DFT results

| Crystal | Space group | Case | Theory | Remark | Result | expt. |
|---|---|---|---|---|---|---|
| orthorhombic SnPtSe4 | Imma, no. 74 | (110) face, film 10.9 angstroms in thickness | HSE06@PBE | - | calculated band gap 0.91 eV | - |
| β-Si3N4 | - | S incorporated on the N sublattice (site 1 of 2), substituted fraction x = 1/24 | r2SCAN+rVV10 | - | total magnetic moment per cell 1 Bohr magnetons; largest single-site spin moment (m_max) 0.037 Bohr magnetons | - |
| quasi-skutterudite Ca3Rh4Sn13 | - | Al incorporated on the Sn sublattice (12-fold site), substituted fraction x = 1/26 | r2SCAN | - | lattice constant a 9.745 angstrom; average distance from the dopant site to its 12 nearest neighbors 3.292 angstrom; relative change in mean atomic volume -0.381 % | - |
| ThWB4 | Cmmm | - | r2SCAN | - | lattice constant a 7.513 angstrom; unit-cell edge length b 9.653 angstrom; length of lattice vector c 3.762 angstrom | - |
| monoclinic Sb2AsS2 | C2/m, no. 12 | (110) face, film 3.7 angstroms in thickness | PBEsol | - | mean nearest-neighbour distance 2.443 angstrom; height difference between the highest and lowest nuclei in the film 3.858 angstrom; shortest interatomic distance d_min 2.372 angstrom | - |
| SnBiSbTe4 | - | two-dimensional crystal | HSE06@PBE | - | ionization potential (IP) 5.26 eV | - |
| monoclinic SnSSe | Pm, no. 6 | two-dimensional crystal, 1-layer slab | HSE06@PBE | - | calculated band gap 1.50 eV | SnSSe (alloy, P-3m1): band gap 1.59 eV (nanostructure, diffuse reflectance) |
| rhombohedral Si2CGe | R3m, no. 160 | - | MACE-MPA-0 (machine-learned potential) | - | formation energy per atom 0.32 eV atom⁻¹ | - |
| trigonal Ga3AlP4 | P3m1, no. 156 | neutral P vacancy (site 3 of 4), 32-site supercell, all Δμ = 0 relative to the elemental phases | PBE | - | energy of formation 3.24 eV | - |
| Fe3N | P6322 | O substituting for N, 1 in 6 | PBE | - | density of electronic states g(E) within roughly 0.4 eV on either side of the Fermi level 0.872 states/eV per atom; degree of spin polarisation around E_F -41.37 %; total magnetic moment per cell 38.01 Bohr magnetons; largest single-site spin moment (m_max) 2.403 Bohr magnetons | - |
| FeNi2 | I4/mmm | (110) surface, 8.9 Å film | AM05 | doubtful: it includes the strain energy of another functional's geometry | specific surface energy 2.90 J/m^2 | - |
| tetragonal Sr2CuO4 | I4/mmm, no. 139 | (001) face, film 18.1 angstroms in thickness | MACE-MPA-0 (machine-learned potential) | - | specific surface energy 0.50 J/m^2 | - |
| rock-salt NaF | - | Zn incorporated on the Na sublattice, substituted fraction x = 1/16 | PBE | doubtful | substitution energy 3.83 eV | - |
| trigonal CdHgBe2S4 | P3m1, no. 156 | - | PET-MAD-S 1.6 (machine-learned potential) | - | formation energy per atom -0.74 eV atom⁻¹ | - |
| Sb3GaSe2Te4 | Cm | sheet, 1 layer | PBEsol | doubtful: it includes the strain energy of another functional's geometry | formation energy per atom -0.16 eV atom⁻¹ | - |
| ε-In2S3 | - | (0001) face, film 11.9 angstroms in thickness | PBEsol | doubtful: it includes the strain energy of another functional's geometry | specific surface energy 0.22 J/m^2 | - |
| orthorhombic Mg2Cd | Cmcm, no. 63 | - | PBE | - | calculated band gap 0.00 eV | - |
| monoclinic Ru2Ir | C2/m, no. 12 | - | vdW-DF-cx | - | density of electronic states g(E) within roughly 0.2 eV on either side of the Fermi level 0.873 states/eV per atom | - |
| InTe | - | neutral In vacancy in a sheet, 36 atoms per supercell | AM05 | - | vacuum work function 5.17 eV | - |
| tetragonal CuIn2PS2 | I-4m2, no. 119 | (100) face, film 8.0 angstroms in thickness | HSE06 | - | calculated direct gap E_g,dir 0.907 eV | - |
| hexagonal W2CSi | P-6m2, no. 187 | (11-20) face, film 8.9 angstroms in thickness | PBEsol | - | specific surface energy 2.86 J/m^2 | - |
| MgZn4Te5 | R3m | - | r2SCAN | - | hole eff. mass (directional harmonic avg.) 0.274 m0 | - |
| δ-WN | - | - | PET-OMat-S (machine-learned potential) | - | atomic volume 10.4 Å3/atom | volume 10.23 Å³/atom (diffraction) |
| tetragonal Sr2NiWO6 | - | N incorporated on the O sublattice (6-fold site), substituted fraction x = 1/18 | PBE | doubtful | total magnetic moment per cell 5 Bohr magnetons; largest single-site spin moment (m_max) 1.443 Bohr magnetons | - |